DFT results

spinel cadmium indium oxide (Fd-3m), In-site Zn, substitution level 1/16 | HSE | calculated largest spacing between adjacent energy levels near the Fermi level 1.895 eV | calculated energy separation between the highest filled and lowest empty states 0.000 eV | total spin magnetic moment of the cell 1 μ_B | largest atomic spin magnetic moment 0.120 μ_B
chalcopyrite copper gallium selenide, Cu-site Re, substitution level 1/8 | DD-RSH-CAM | calculated largest spacing between adjacent energy levels near the Fermi level 0.760 eV | calculated energy separation between the highest filled and lowest empty states 0.000 eV; vs experiment: undoped CuGaSe2 (chalcopyrite, I-42d): band gap 1.67 eV (direct)
YOCl (R-3m), Te substituting for Cl, 1 in 8 | HSE06+D3(BJ) | calculated largest spacing between adjacent energy levels near the Fermi level 2.762 eV | calculated energy separation between the highest filled and lowest empty states 0.000 eV | total spin magnetic moment of the cell 1 μ_B
SrCaCr₂O₈ (I-4m2), neutral vacant Cr site (site 2 of 2), 36 atoms/cell | DD-RSH-CAM | calculated largest spacing between adjacent energy levels near the Fermi level 3.179 eV | calculated energy separation between the highest filled and lowest empty states 3.179 eV | total spin magnetic moment of the cell 6 μ_B | largest atomic spin magnetic moment 1.501 μ_B
CaAlB3O7 (Cmme) | GW (G0W0 from r2SCAN) | calculated largest spacing between adjacent energy levels near the Fermi level 8.170 eV | calculated energy separation between the highest filled and lowest empty states 8.170 eV
Zn2STe (P3m1) | HSE | calculated largest spacing between adjacent energy levels near the Fermi level 1.258 eV | calculated energy separation between the highest filled and lowest empty states 1.258 eV; vs experiment: ZnS0.5Te0.5 (alloy): band gap 2.36 eV
Mg₂Pb₅S₄Se₃ (R3m), neutral vacant S site (site 3 of 4), 42 atoms/cell | GGA-PBEsol (remark: doubtful: it relaxed to a cell whose proportions differ from the given one's by over 8%) | calculated largest spacing between adjacent energy levels near the Fermi level 0.336 eV | calculated energy separation between the highest filled and lowest empty states 0.336 eV
half-Heusler TiPtGe (F-43m), Ti-site Ir, substitution level 1/8 | HSE (remark: doubtful: the run may have ended in a false, metastable or unconverged electronic or spin state) | calculated largest spacing between adjacent energy levels near the Fermi level 0.269 eV | calculated energy separation between the highest filled and lowest empty states 0.269 eV
CdSnZn2O4 (Pm), neutral Zn vacancy (site 1 of 2), 32-atom cell | HSE06+D3(BJ) (remark: doubtful: a label or description may not fit the structure that was computed) | calculated largest spacing between adjacent energy levels near the Fermi level 1.026 eV | calculated energy separation between the highest filled and lowest empty states 1.026 eV
Al₄PAsSb₂ (P3m1), neutral vacant Al site (next to 3 P and 1 Sb), 32 atoms/cell | LDA | calculated largest spacing between adjacent energy levels near the Fermi level 0.534 eV | calculated energy separation between the highest filled and lowest empty states 0.000 eV
InGa₅Se₅S (Cm), neutral vacant Se site (site 1 of 5), 36 atoms/cell | HSE06+D3(BJ) | calculated largest spacing between adjacent energy levels near the Fermi level 0.940 eV | calculated energy separation between the highest filled and lowest empty states 0.940 eV
KAuCl₂ (P6₃/mmc), Cl-site I, substitution level 1/16 | DD-r2SCANH | calculated largest spacing between adjacent energy levels near the Fermi level 6.727 eV | calculated energy separation between the highest filled and lowest empty states 6.727 eV
CuCNS (P6₃mc), Cu-site Zn, substitution level 1/8 | PBEsol+D3(BJ) | calculated largest spacing between adjacent energy levels near the Fermi level 1.199 eV | calculated energy separation between the highest filled and lowest empty states 0.000 eV; vs experiment: undoped CuCNS (P63mc): band gap 3.6 eV
perovskite YTiO₃ (Pnma), Ti-site W, substitution level 1/8 | HSE | calculated largest spacing between adjacent energy levels near the Fermi level 1.460 eV | calculated energy separation between the highest filled and lowest empty states 1.460 eV | total spin magnetic moment of the cell 10 μ_B; vs experiment: undoped YTiO3 (Pnma): band gap 1.0 eV (Mott gap, approximate)
Ga₃Al₅P₂As₆ (R3m), neutral H at an interstitial site, 48 atoms/cell | MS-PBEl | calculated largest spacing between adjacent energy levels near the Fermi level 1.154 eV | calculated energy separation between the highest filled and lowest empty states 0.000 eV
CdSnZnO₃ (P2₁/m) | M05-2X | calculated largest spacing between adjacent energy levels near the Fermi level 4.567 eV | calculated energy separation between the highest filled and lowest empty states 4.567 eV
CdZn₂O₃ (Pm), Zn-site Fe (site 2 of 4), substitution level 1/8 | HSE (remark: doubtful: the moment doesn't fit the electron count, so bands are partly filled on this k-mesh) | calculated largest spacing between adjacent energy levels near the Fermi level 1.315 eV | calculated energy separation between the highest filled and lowest empty states 0.000 eV | total spin magnetic moment of the cell 4.25 μ_B | largest atomic spin magnetic moment 3.753 μ_B
K₆Pt₃Ge₂C₁₆N₁₈ (P1), dopants on mutually distant sites | DSH | calculated largest spacing between adjacent energy levels near the Fermi level 3.886 eV | calculated energy separation between the highest filled and lowest empty states 3.886 eV
Ga4PAs3 (P-4m2) | DD-r2SCANH | calculated largest spacing between adjacent energy levels near the Fermi level 1.734 eV | calculated energy separation between the highest filled and lowest empty states 1.734 eV; vs experiment: Ga4PAs3 (alloy, F-43m): band gap 1.72 eV (film, photoluminescence)
In₇GaTe₂Se₆ (P3m1) | PBEsol+D3(BJ) | calculated largest spacing between adjacent energy levels near the Fermi level 0.239 eV | calculated energy separation between the highest filled and lowest empty states 0.239 eV
bismuth oxytelluride (I4/mmm) | HSE | calculated largest spacing between adjacent energy levels near the Fermi level 0.250 eV | calculated energy separation between the highest filled and lowest empty states 0.250 eV
chalcopyrite silver aluminium telluride, Ag-site Be, substitution level 1/10 | HSE (remark: doubtful: the cells may be in different spin or electronic states, so their differences needn't come from the stated change) | calculated largest spacing between adjacent energy levels near the Fermi level 1.958 eV; vs experiment: undoped AgAlTe2 (I-42d): band gap 2.27 eV (300 K, room-temperature measurement quoted from Tell et al.)
CdSnAsSb (Cc), Cd-site Mg, substitution level 1/8 | HISS | calculated largest spacing between adjacent energy levels near the Fermi level 0.623 eV | calculated energy separation between the highest filled and lowest empty states 0.623 eV
CsAsH (C2/m) | mBEEF | calculated largest spacing between adjacent energy levels near the Fermi level 1.217 eV | calculated energy separation between the highest filled and lowest empty states 1.217 eV
Mg₂Cd₃S₃Se₂ (Cm), S-site P (next to 1 Cd and 3 Mg), substitution level 1/9 | r²SCAN | calculated largest spacing between adjacent energy levels near the Fermi level 1.166 eV | calculated energy separation between the highest filled and lowest empty states 0.262 eV
Na2NiCrF7 (Imma) | DD-RSH-CAM (remark: not the ground state) | calculated largest spacing between adjacent energy levels near the Fermi level 10.80 eV | calculated energy separation between the highest filled and lowest empty states 10.80 eV | largest atomic spin magnetic moment 2.648 μ_B
K₂NaGaI₄ (P2/m), I-site Se (next to 2 Ga, 3 K and 1 Na), 6.25% Se-doped | r²SCAN (remark: doubtful: the cell's symmetry or starting geometry may have kept it from a lower structure) | calculated largest spacing between adjacent energy levels near the Fermi level 2.515 eV | calculated energy separation between the highest filled and lowest empty states 0.264 eV
zinc molybdenum oxide (P2/c), Mo-site Mn, substitution level 1/4 | WC (remark: doubtful) | calculated largest spacing between adjacent energy levels near the Fermi level 0.753 eV; vs experiment: undoped ZnMoO4 (wolframite, P2/c): band gap 3.22 eV
Sr₄TiCoO₈ (Cmmm), neutral O self-interstitial, 28 atoms/cell | ωB97X | calculated largest spacing between adjacent energy levels near the Fermi level 6.830 eV | calculated energy separation between the highest filled and lowest empty states 6.830 eV | largest atomic spin magnetic moment 0.979 μ_B
eulytite (bismuth orthosilicate), Si-site Pd, substitution level 1/6 | GGA-PBEsol | calculated largest spacing between adjacent energy levels near the Fermi level 1.367 eV | calculated energy separation between the highest filled and lowest empty states 0.114 eV; vs experiment: undoped Bi4Si3O12 (I-43d): optical gap 4.35 eV (single crystal, transmission cut-off wavelength)
TaCoSi (F-43m) | DD-r2SCANH | calculated largest spacing between adjacent energy levels near the Fermi level 1.733 eV | calculated energy separation between the highest filled and lowest empty states 1.733 eV
hafnium triselenide (P2₁/m), Hf-site Mg, 6.25% Mg-doped | HSE | calculated largest spacing between adjacent energy levels near the Fermi level 0.721 eV; vs experiment: undoped HfSe3 (P21/m): band gap 1.02 eV